Computed values

ordered MnSe₀.₅Te₀.₅ (space group P6̄m2), under biaxial strain of +0.5% in the (112̄0) plane by LDA -> largest spin moment on one atom 4.164 μB, energy relative to the unstrained cell 0.321 meV/atom, mean in-plane stress, positive in tension 0.596 GPa
Ge₅C₃ (space group P3m1) by PET-OMat-S (machine-learned potential) -> lowest optical phonon at the zone centre (negative if imaginary) 56.07 cm⁻¹
mercury gallium sulfide (HgGa₂S₄) (space group Ama2) by PBE -> mean electron effective mass 0.22 m_e
ordered LiTa₀.₅Nb₀.₅O₃ (space group R3̄) by PBE+U -> calculated smallest direct gap 2.934 eV
SnSi4Ge5 (space group I-4m2), -1.2% biaxial strain in the (001) plane by PBEsol -> energy relative to the unstrained cell 2.819 meV/atom, mean in-plane stress, positive in tension -1.666 GPa
4H-carborundum (space group P6₃mc), under biaxial strain of -0.8% in the (0001) plane by PBEsol+D3(BJ) -> energy relative to the unstrained cell 2.514 meV/atom, mean in-plane stress, positive in tension -5.006 GPa
ordered In₀.₅Ga₁.₅O₃ (space group Cm), under biaxial strain of -1% in the (010) plane by B3LYP -> calculated smallest direct gap 3.775 eV; vs observed: In0.5Ga1.5O3 (alloy, monoclinic beta-Ga2O3 type (dominant), C2/m): band gap = 4.55 eV (film)
lanthanum metaborate (LaB₃O₆) (space group C2/c), under biaxial strain of +1.2% in the (001) plane by HSE06@PBE -> calculated smallest direct gap 7.962 eV
FeLiCs₄Br₈ (space group P4/mmm) by PET-OMat-S (machine-learned potential) -> bulk modulus 7 GPa
IrTi₂HfSi₄ (space group Pm), under biaxial strain of +1.2% in the (001) plane by r2SCAN -> density of states within about 0.2 eV of the Fermi level 0.451 states/eV per atom, energy relative to the unstrained cell 3.073 meV/atom, mean in-plane stress, positive in tension 2.817 GPa
ordered ZnSe₀.₅S₀.₅ (space group P4̄m2), under biaxial strain of +2% in the (001) plane, other dimensions fixed by PBEsol -> mean distance to the nearest neighbour 2.392 Å, shortest distance from Se to its first shell of neighbours 2.455 Å, longest distance from Se to its first shell of neighbours 2.455 Å
ordered Ta₂Se₀.₅Te₀.₅, two-dimensional crystal, uniaxially strained in-plane by +0.75%, normal to a shortest lattice vector by PBEsol -> work function 3.89 eV